Computed values

- TiWAlC (P63mc): GGA-PBEsol single-crystal elastic constant C33 333.1 GPa, single-crystal elastic constant C44 149.9 GPa, Voigt-Reuss-Hill Poisson ratio ν_VRH 0.211, longitudinal wave speed c_L in a polycrystal 6.551 km/s, transverse wave speed c_T in a polycrystalline solid 3.964 km/s, elastic-constant Debye temperature T_D 552.6 K
- A15 V3Ge (Pm-3n): PET-OMAD-S (machine-learned potential) (remark: without LO-TO splitting) highest optical phonon frequency at Γ 266 1/cm
- cubic rhenium trioxide, pressure: 15 GPa: GGA-PBEsol bulk modulus B 326 GPa; vs observed: ReO3 (Pm-3m) at ambient pressure: bulk modulus 211 GPa (from measured elastic constants)
- rock-salt BaS (Fm-3m), +2% biaxial strain in the (001) plane: GGA-PBE average volume per atom 35.2 Å3/atom; vs observed: unstrained BaS (Fm-3m): volume 32.58 Å³/atom (diffraction)
- SrCaW2O8 (I-4): GGA-PBE hole eff. mass (directional harmonic avg.) 2.467 mₑ, ΔE_mix vs. I41/a CaWO4 and I41/a SrWO4 7.373 meV/atom
- gallium-I, under uniaxial strain of -1% in the [100] direction: GGA-PBE average volume per atom 20.6 Å3/atom; vs observed: unstrained Ga (Cmce): volume 19.59 Å³/atom (diffraction)
- cobalt aluminide (P4/mmm), in the unit cell of TiAl: GGA-PBEsol mean nearest-neighbour (NN) spacing 2.794 Å, Co-site bond length averaged over the 12 nearest neighbours 2.815 Å
- α-zirconium: GGA-PBEsol elastic-constant Debye temperature T_D 257.0 K; vs observed: Debye temperature 290 K (calorimetric, low-temperature limit)
- ordered Mg0.5Hg0.5Se0.5Te0.5 (R3m): GGA-PBEsol ΔE_f -0.60 eV/atom
- zinc-blende aluminum arsenide, uniaxial ε_[001] = +1.6%, ε_⊥ = 0: PBE+D3 (remark: without LO-TO splitting) highest optical phonon frequency at Γ 346 1/cm; vs observed: unstrained AlAs (zinc blende, F-43m): highest zone-centre phonon 363 cm⁻¹ (Raman)
- zinc-blende gallium arsenide, ε_biax = -1.2% in the (001) plane: GGA-PBEsol longitudinal wave speed c_L in a polycrystal 4.952 km/s, transverse wave speed c_T in a polycrystalline solid 2.846 km/s, elastic-constant Debye temperature T_D 334.0 K; vs observed: unstrained GaAs (F-43m): longitudinal speed of sound 5.2 km/s (293 K), transverse speed of sound 3.35 km/s (single crystal, 300 K, piezoelectrically active shear mode); unstrained GaAs (zincblende, F-43m): Debye temperature 340 K
- matlockite-type SrFCl: PBE+D3 calculated bandgap energy 5.97 eV
- Ag2CuRu (P3m1): GGA-PBEsol density of states within about 0.2 eV of the Fermi energy 0.811 states/eV per atom, average electron speed at the Fermi level 4.014 10⁵ m/s, shear modulus (VRH average) 55.31 GPa, Hill Young's modulus E_H 149.7 GPa, single-crystal elastic constant C11 278.4 GPa, single-crystal elastic constant C12 160.5 GPa
- Au2CuIn (P3m1): DFT-LDA average electron speed at the Fermi level 9.800 10⁵ m/s
- defect chalcopyrite CdGa2S4 (I-4): GGA-PBEsol average electron effective mass 0.21 mₑ; vs observed: electron mass 0.21 m_e (single crystal, along c, 10 K, analysis of measured exciton spectra)
- SnHfO4 (Cmmm), in the unit cell of SnGeO4: PBE0@PBE calculated minimum direct band gap 5.930 eV
- antifluorite Mg2Sn (Fm-3m), -1.5% biaxial strain in the (001) plane: optB88-vdW (remark: without LO-TO splitting) highest optical phonon frequency at Γ 240 1/cm; vs observed: unstrained Mg2Sn (antifluorite, Fm-3m): highest zone-centre phonon 221 cm⁻¹ (ceramic, 300 K, Raman spectroscopy)
- α-tin, ε_biax = -3% in the (001) plane: GGA-PBEsol crystallographic density D_x 5.806 g/cc, mean nearest-neighbour (NN) spacing 2.807 Å, minimum first-shell distance around Sn 2.807 Å, longest Sn–X distance (X = first-shell neighbor) 2.807 Å, out-of-plane strain normal to (001) 3.174 %; vs observed: unstrained Sn (grey, diamond, Fd-3m): density 5.75 g/cm³ (298 K)
- RbBiS2 (R-3m): GGA-PBEsol frequency of the lowest Γ-point optical mode (negative values denote imaginary frequencies) 54.78 1/cm, average lattice thermal conductivity at room temperature 1.823 W m-1 K-1, phonon thermal conductivity κ_ph in the plane normal to c at room temperature 2.027 W m-1 K-1, direction-averaged lattice contribution to the thermal conductivity at room temperature with every element isotopically pure 1.827 W m-1 K-1
- ScInAlN3 (P3m1): HSE03 calculated minimum direct band gap 3.324 eV
- HfV2NbN4 (P-6m2): vdW-DF-cx density of states within about 0.2 eV of the Fermi energy 0.264 states/eV per atom
- NaHF2 (R-3m), at 2 GPa: GGA-PBEsol average volume per atom 11.3 Å3/atom; vs observed: NaHF2 (R-3m) at ambient pressure: volume 11.98 Å³/atom (diffraction)
- carbon (Fd-3m), pressure: 12 GPa: GGA-PBEsol average volume per atom 5.5 Å3/atom; vs observed: C (Fd-3m) at ambient pressure: volume 5.67 Å³/atom (diffraction)
- TiRuNiAl (P4mm): MACE-MPA-0 (machine-learned potential) frequency of the lowest Γ-point optical mode (negative values denote imaginary frequencies) 150.5 1/cm